According to evGW0, tetragonal Br4CdLi2 [No. 121] has a calculated bandgap of 6.28 eV.
At the GW (G0W0 from r2SCAN) level, Ag3HS2 [R-3m] shows a calculated bandgap of 2.67 eV.
At the HSE06 level, orthorhombic bismuth selenoiodide [No. 62] shows a calculated bandgap of 2.17 eV. When BiSeI (Pnma) is measured, the band gap is 1.3 eV (experimental value quoted from Springer Materials).
At the HSE06 level, wurtzite aluminum nitride shows a calculated bandgap of 5.63 eV. In experiments on AlN (P63mc), the band gap is 6.2 eV (2H, direct).
At the r2SCAN level, KNi3TlS2 [R-3m] shows a calculated bandgap of 0.00 eV.
According to DD-r2SCANH with spin-orbit coupling, SrVO2N [P4mm] has a calculated bandgap of 2.64 eV.
At the r2SCAN level, orthorhombic AsBr2GaH2 [No. 20] shows a calculated bandgap of 3.29 eV.
At the HSE06 level, Rb2KBiF6 [C2/m] shows a calculated bandgap of 6.33 eV.
According to r2SCAN, orthorhombic Lu2O4Pt [No. 64] has a calculated bandgap of 1.35 eV.
According to HSE06, rhombohedral MgN2Th [No. 166] has a calculated bandgap of 2.44 eV.
At the r2SCAN level, tetragonal CoIn5Y [No. 123] shows a calculated bandgap of 0.00 eV.
According to HSE06, orthorhombic phosphorus oxynitride [No. 33] has a calculated bandgap of 6.92 eV.
At the r2SCAN level, orthorhombic dysprosium oxytelluride [No. 62] (no spin) (remark: 4f levels left out) shows a calculated bandgap of 2.37 eV.
At the r2SCAN level, tetragonal PdPt2Ta [No. 139] shows a calculated bandgap of 0.00 eV.
At the r2SCAN level, cubic CsMoN4Nb [No. 216] shows a calculated bandgap of 1.19 eV.
According to HSE06, monoclinic Li2Te3Zr [No. 12] has a calculated bandgap of 0.92 eV.
At the HSE06 level, hexagonal LaN3Zn3 [No. 176] shows a calculated bandgap of 1.73 eV.
At the HSE06 level, trigonal C4LiNaSi2 [No. 156] shows a calculated bandgap of 2.24 eV.
At the HSE06 level, monoclinic LiSe2Y [No. 8] shows a calculated bandgap of 1.52 eV.
At the HSE06 level, Rb2KGe3Cl9 [P3c1] shows a calculated bandgap of 4.02 eV.
According to HSE06, β-gallium(III) oxide has a calculated bandgap of 4.24 eV. In the lab, it shows a band gap of 4.8 eV.
At the HSE06 level, monoclinic FOSW [No. 5] shows a calculated bandgap of 1.48 eV.
At the r2SCAN level, trigonal magnesium antimonide [No. 164] shows a calculated bandgap of 0.60 eV. Experimentally, it has a band gap of 0.8 eV.
According to HSE06, orthorhombic Bi4MgNb2O12 [No. 42] has a calculated bandgap of 4.28 eV.
According to r2SCAN, tetragonal AsHfSi [No. 129] has a calculated bandgap of 0.00 eV.
At the HSE06 level, trigonal LN shows a calculated bandgap of 4.95 eV. When LiNbO3 (R3c) is measured, the band gap is 4.0 eV (approximate).
According to HSE06, KCu3S2 [C2/m] has a calculated bandgap of 1.53 eV. Experiment gives it a band gap of 1.46 eV (powder, UV-vis absorption).
At the HSE06 level, CdI2-type germanium diiodide shows a calculated bandgap of 2.58 eV. Experiment gives GeI2 (P-3m1) a band gap of 2.59 eV (optical measurement).
At the GW (G0W0 from r2SCAN) level, tetragonal AGSe [No. 115] (start: r²SCAN) shows a calculated bandgap of 1.04 eV. As measured, AgGaSe2 (I-42d) has a band gap of 1.76 eV (single crystal, 295 K, optical absorption edge).
At the HSE06 level, cubic Cs2F6ScTl [No. 225] shows a calculated bandgap of 6.22 eV.
At the DD-r2SCANH with spin-orbit coupling level, tetragonal barium squarate [No. 88] shows a calculated bandgap of 5.49 eV.
According to HSE06, orthorhombic potassium arsenite [No. 57] has a calculated bandgap of 5.02 eV.